## GeLi2O6Te (space group R3), -0.5% isotropic strain within the (11-20) plane
HSE06@PBE results
theoretical lowest direct bandgap: 3.303 eV
experimental value: unstrained GeLi2O6Te (R3): band gap = 4.65 eV (powder, diffuse reflectance)

## Ta (space group Im-3m)
DFT (LDA) results
density of states N(E) averaged over approximately EF ± 0.2 eV: 1.289 states/eV per atom
⟨vF⟩: 6.310 10⁵ m/s
arithmetic mean of the Voigt and Reuss shear moduli: 64.95 GPa
E_VRH: 177.2 GPa
elastic stiffness coefficient c11: 299.9 GPa
elastic stiffness coefficient c12: 175.9 GPa
experimental value: shear modulus = 69.3 GPa (ultrasonic interferometry at room temperature), Young's modulus = 185 GPa (bcc, 293 K), C11 = 267 GPa (bcc, single crystal, 298 K), C12 = 161 GPa (bcc)

## TiSiC2 (space group P3m1), on the lattice of ZrSiC2
DFT (r2SCAN) results
average nearest-neighbor distance ⟨dNN⟩: 2.028 Å
Ti-site bond length averaged over the 4 nearest neighbours: 2.099 Å

## MgO2Zn (space group P-6m2), -0.5% isotropic strain within the (10-10) plane
DFT (PBEsol) results
cell volume per atom: 11.1 Å³ per atom